CsYCdSe3 (Cmcm): theory against experiment

Band gap: calculated: RPBE 2.18 eV; HSE06@PBE 2.95 eV; GGA-PBEsol 2.08 eV; PBE+D3 2.16 eV; GGA-PBE 2.09 eV; optB86b-vdW 2.07 eV; vdW-DF-cx 2.09 eV; HSE 3.11 eV; revPBE+D3 2.25 eV; r2SCAN0 4.12 eV; DFT-LDA 2.03 eV; GLLB-SC, on the r2SCAN+rVV10 structure 3.81 eV; r2SCAN+rVV10 2.66 eV; QSGW, on the r2SCAN+rVV10 structure 4.27 eV | experiment: 2.54 eV (optical gap, for light along the 11.1 Å axis, at an unstated temperature, by optical absorption, on a single crystal)
Density: calculated: GGA-PBE 4.809 g/cm³; HSE 4.88 g/cm³; HSEsol 5.13 g/cm³; GGA-PBEsol 5.165 g/cm³; r2SCAN+rVV10 5.09 g/cm³; HSE06+D3 5.32 g/cm³; r²SCAN 4.93 g/cm³ | experiment: 5.114 g/cm³ (orthorhombic, 153 K, calculated from X-ray cell)
Volume: calculated: r²SCAN 32.09 Å³/atom; PET-OMat-S (machine-learned potential) 32.96 Å³/atom; MACE-MPA-0+D3(BJ) (machine-learned potential) 30.76 Å³/atom; BLYP 35.39 Å³/atom; HSE 32.39 Å³/atom; r2SCAN+D4 31.54 Å³/atom; DFT-LDA 28.67 Å³/atom; PBE0 32.34 Å³/atom; GGA-PBEsol 30.56 Å³/atom; r2SCAN0 31.96 Å³/atom; PBE+D3 30.84 Å³/atom; GGA-PBE 32.87 Å³/atom; r2SCANh 32.05 Å³/atom; revPBE 34.59 Å³/atom | experiment: 30.91 Å³/atom (153 K, diffraction)